Calculated properties

With HSE06, we obtain for Ta4Pd3Au (Pm) a volume of 16.7 Å^3/atom.

Calculations on C4H5N3O5 (P-1) with HSE06+D3 yield a volume of 9.6 Å^3/atom. In experiments on it, the volume is 9.84 Å³/atom (170 K, diffraction).

Calculations on ordered MgSn0.5Si0.5N2 (Ama2) with r2SCAN yield a volume of 12.2 Å^3/atom.

With PET-OMAD-S (machine-learned potential), we obtain for ordered Mg2Si0.5Ge0.5O4 (F-43m) (-0.75% biaxial strain parallel to (001)) a volume of 9.7 Å^3/atom.

Calculations on Pb4Sn3S6Se (Cm) (uniaxially strained by -2% along [010]) with r2SCAN yield a volume of 26.3 Å^3/atom.

Calculations on Y8Au (P-62m) with PBEsol yield a volume of 29.0 Å^3/atom.

With SevenNet-0 (machine-learned potential), we obtain for CsCu2Br3 (Cmcm) a volume of 31.0 Å^3/atom. Measurements on it find a volume of 29.52 Å³/atom (diffraction).

With r2SCAN, we obtain for BaAlGeF (P4/nmm) a volume of 22.0 Å^3/atom.

With HSE06, we obtain for BeHg6Te7 (R3) a volume of 32.9 Å^3/atom.

Calculations on CaLiBi (P4/nmm) with r2SCAN yield a volume of 26.5 Å^3/atom.

With PET-MAD-S 1.6 (machine-learned potential), we obtain for YZnSn2 (P4/nmm) (+1.2% uniaxial strain along [100]) a volume of 23.4 Å^3/atom.

With vdW-DF2, we obtain for Al2TeSe (P-6m2) a volume of 31.0 Å^3/atom.